Simulation summary

According to PBEsol, Au substituting for Pb in cotunnite (PbCl2) (Pnma) (1 in 8) has an a of 7.660 Å, a b of 4.333 Å, a c of 9.268 Å, a ⟨d<sub>NN</sub>⟩ (dopant site, 7-fold coordination) of 2.884 Å and a relative change in volume per atom of 0.216 %. At the r2SCAN level, CuZnO<sub>2</sub> (P3m1, no. 156) shows an a of 3.190 Å and a c of 15.69 Å. According to PBEsol, a mercury atom occupying a silicon lattice site in SiAl<sub>7</sub> (P4/mmm, no. 123) (site fraction 1/8) has an a of 5.667 Å, a c of 3.990 Å, a ⟨d<sub>NN</sub>⟩ (dopant site, 12-fold coordination) of 2.884 Å and a relative change in volume per atom of 0.878 %. At the PBEsol level, In2GaAs3 (P3m1) shows an a of 4.204 Å, a c of 10.33 Å, a volumetric mass density of 5.504 g/cc, an average nearest-neighbor distance ⟨d<sub>NN</sub>⟩ of 2.541 Å and a min. internuclear distance of 2.450 Å. According to LDA, a lead atom occupying an indium lattice site (site 1 of 5) in In<sub>5</sub>P<sub>4</sub>As (R3m, no. 160) (x_Pb = 20%) has an a of 4.201 Å, a c of 52.10 Å, a ⟨d<sub>NN</sub>⟩ (dopant site, 4-fold coordination) of 2.688 Å and a relative change in volume per atom of 4.784 %. At the PBEsol level, GaAl<sub>2</sub>Sb<sub>3</sub> (Cm, no. 8) shows an a of 7.532 Å, a b of 13.05 Å, a c of 7.533 Å, a volumetric mass density of 4.653 g/cc, an average nearest-neighbor distance ⟨d<sub>NN</sub>⟩ of 2.657 Å and a ∠(a, c) of the conventional cell of 109.4 deg. At the PBE+D3(BJ) level, TaMoAs2I2 (Cm) shows an a of 12.88 Å, a b of 3.494 Å, a c of 6.066 Å, a volumetric mass density of 8.379 g/cc, an average nearest-neighbor distance ⟨d<sub>NN</sub>⟩ of 2.629 Å and a ∠(a, c) of the conventional cell of 99.02 deg. According to r2SCAN, an antimony atom occupying a sulfur lattice site in MgBe<sub>4</sub>SSe<sub>4</sub> (Imm2, no. 44) (site fraction 1/5) has an a of 3.716 Å, a b of 3.692 Å, a c of 27.04 Å, a ⟨d<sub>NN</sub>⟩ (dopant site, 4-fold coordination) of 2.560 Å and a relative change in volume per atom of 1.820 %. At the PBE+D3(BJ) level, ZrNBr (Pmmn) shows an a of 3.603 Å, a b of 4.108 Å, a c of 8.667 Å, a volumetric mass density of 4.793 g/cc, an average nearest-neighbor distance ⟨d<sub>NN</sub>⟩ of 2.345 Å and an average layer spacing d<sub>avg</sub> of 8.667 Å. When ZrNBr (Pmmn) is measured, a = 4.116, b = 3.581, c = 8.701 Å (on the paper's own axes). According to PBE, yttrium niobate (P2/c, no. 13) has an a of 5.134 Å, a b of 5.485 Å, a c of 5.341 Å, a volumetric mass density of 5.456 g/cc, an average nearest-neighbor distance ⟨d<sub>NN</sub>⟩ of 1.978 Å and a ∠(a, c) of the conventional cell of 95.87 deg. Experiment gives YNbO4 (β-fergusonite, C2/c) a density of 5.57 g/cm³ (calculated from cell). At the r2SCAN level, a gallium atom occupying a magnesium lattice site (site 2 of 3) in Mg<sub>3</sub>Cd<sub>3</sub>SeTe<sub>5</sub> (P3m1, no. 156) (site fraction 1/9) shows an a of 4.558 Å, a c of 22.26 Å, a ⟨d<sub>NN</sub>⟩ (dopant site, 4-fold coordination) of 2.792 Å and a relative change in volume per atom of 0.108 %. At the PBEsol level, Ti<sub>2</sub>GaAl (Cmmm, no. 65) (+0.75% biaxial strain in the (100) plane, {100} in the parent tetragonal cell) shows an a of 5.537 Å, a b of 8.015 Å and a c of 2.820 Å. At the PBE level, wurtzite ZnTe (P63mc) shows an a of 4.361 Å, a c of 7.170 Å, a volumetric mass density of 5.427 g/cc, an average nearest-neighbor distance ⟨d<sub>NN</sub>⟩ of 2.675 Å and a mean separation ⟨d⟩ between zinc and its 4 closest neighbors of 2.677 Å. Experiment gives it a = 4.31, c = 7.09 Å (hexagonal high-temperature form, high-temperature form, above 430 C). Experiment gives ZnTe (F-43m) a density of 5.65 g/cm³. According to PBE, Co<sub>3</sub>Pt<sub>2</sub>Ni<sub>2</sub> (I4/mmm, no. 139) has an a of 2.652 Å and a c of 24.69 Å. At the PBE level, PbCdSSe (R3m, no. 160) shows an a of 4.147 Å, a c of 20.30 Å, a volumetric mass density of 7.097 g/cc, an average nearest-neighbor distance ⟨d<sub>NN</sub>⟩ of 2.868 Å and a min. internuclear distance of 2.786 Å. According to PBE+D3(BJ), a tantalum atom occupying a niobium lattice site in NbMoS<sub>4</sub> (P-6m2, no. 187) (biaxial ε<sub>∥</sub> = +3% on (0001), doping level 1/4) has an a of 3.323 Å, a c of 11.91 Å, a ⟨d<sub>NN</sub>⟩ (dopant site, 6-fold coordination) of 2.467 Å and a relative change in volume per atom of 0.170 %. At the PBE level, a lead atom occupying a copper lattice site (site 1 of 2) in Cu<sub>2</sub>InAlS<sub>4</sub> (I-4, no. 82) (site fraction 1/8) shows an a of 5.537 Å, a c of 11.18 Å, a ⟨d<sub>NN</sub>⟩ (dopant site, 4-fold coordination) of 2.793 Å and a relative change in volume per atom of 5.474 %. According to PBEsol, ZrCuSiAs (P4/nmm, no. 129) has an a of 3.640 Å and a c of 9.513 Å. As measured, it has a = 3.674, c = 9.571 Å. According to PBE, a bismuth atom occupying an antimony lattice site (site 4 of 4) in BaCaSb<sub>4</sub> (Pm, no. 6) (site fraction 1/16) has an a of 4.847 Å, a b of 4.423 Å, a c of 9.430 Å, a ⟨d<sub>NN</sub>⟩ (dopant site, 2-fold coordination) of 3.063 Å and a relative change in volume per atom of 0.578 %. According to PBEsol, NiAs-type aluminum phosphide (P6<sub>3</sub>/mmc, no. 194) ((0001) biaxial strain, ε<sub>∥</sub> = -0.5%) has an a of 3.552 Å and a c of 5.773 Å. At the r2SCAN level, Sb substituting for Se (site 2 of 4) in Cd3Hg3S2Se4 (P3m1) (8.33% Sb) shows an a of 4.301 Å, a c of 21.25 Å, a ⟨d<sub>NN</sub>⟩ (dopant site, 4-fold coordination) of 2.725 Å and a relative change in volume per atom of 0.872 %. According to PBEsol, In5P3As2 (R3m) has an a of 4.216 Å, a c of 51.65 Å, a volumetric mass density of 5.117 g/cc, an average nearest-neighbor distance ⟨d<sub>NN</sub>⟩ of 2.568 Å and a min. internuclear distance of 2.547 Å. According to PBEsol, alpha-molybdenum disilicide (I4/mmm, no. 139) has an a of 3.192 Å and a c of 7.825 Å. Experiment gives it a = 3.203, c = 7.877 Å (tetragonal). According to rev-vdW-DF2, a germanium atom occupying a manganese lattice site in manganese phosphorus trisulfide (C2/m, no. 12) (site fraction 1/6) has an a of 6.045 Å, a b of 10.48 Å, a c of 6.719 Å, a ⟨d<sub>NN</sub>⟩ (dopant site, 6-fold coordination) of 2.708 Å and a relative change in volume per atom of 2.039 %.